Calculated properties

crystal & space group & system & method & mean atomic volume [A^3/atom] & experimental value \\
\hline
cubic AlN & Fm-3m, cubic & (001) biaxial strain, ε = -3% & PET-MAD-S 1.6+D3(BJ) (machine-learned potential) & 7.8 & unstrained AlN (P63mc): volume = 10.43 Å³/atom (diffraction) \\
collapsed tetragonal CaFe2As2 & - & - & TPSS & 16.2 & - \\
TaNb2VO10 & Amm2 & - & r2SCAN meta-GGA & 16.3 & - \\
kesterite Cu2ZnSnSe4 & - & - & PET-OMAD-S (machine-learned potential) & 22.6 & Cu2ZnSnSe4 (I-42m): volume = 22.93 Å³/atom (diffraction) \\
rhombohedral ScBiTi2O6 & R3, rhombohedral & - & DFT (PBE) & 11.9 & - \\
GeSnO3 & Amm2 & - & optB88-vdW & 14.1 & - \\
monoclinic Si2GeO6 & C2, monoclinic & - & SevenNet-0 (machine-learned potential) & 13.7 & - \\
hexagonal In2SbBr & P-6m2, hexagonal & under an applied pressure of 3 GPa & PBE+D3(BJ) & 25.4 & - \\
BaSe & P63/mmc & at 0.5 GPa, started as P63/mmc & r2SCAN+D3(BJ) & 35.7 & BaSe (Fm-3m) at ambient pressure: volume = 35.94 Å³/atom (diffraction) \\
monoclinic FeCo2 & C2/m, monoclinic & uniaxial [001] strain of +0.75% & DFT (PBEsol) & 10.7 & - \\
tetragonal KNbO3 & P4mm, tetragonal & - & DFT (PBEsol) & 12.8 & volume = 12.98 Å³/atom (diffraction) \\
Pb2SSe & R-3m & - & PET-MAD-S 1.6 (machine-learned potential) & 28.1 & - \\